Calculated properties

Within HISS, rhombohedral SnTi$_2$N (space group #166) is found to have a calculated band gap of 0.00 eV.
Within HSE06, tetragonal TlCs$_4$Br$_5$ (space group #79) ((001) plane strained biaxially by -0.5%) is found to have a calculated band gap of 4.83 eV.
Within HSE06, Ge4S2SeTe (space group R3m) (remark: doubtful: the cell's symmetry or starting geometry may have kept it from a lower structure) is found to have a calculated band gap of 0.24 eV.
monoclinic Bi$_2$Se$_3$ (space group #12) was studied in DD-r2SCANH, where its calculated band gap equals 0.86 eV. In the lab, Bi2Se3 (rhombohedral tetradymite, R-3m) shows a band gap of 0.22 eV (10 K, luminescence).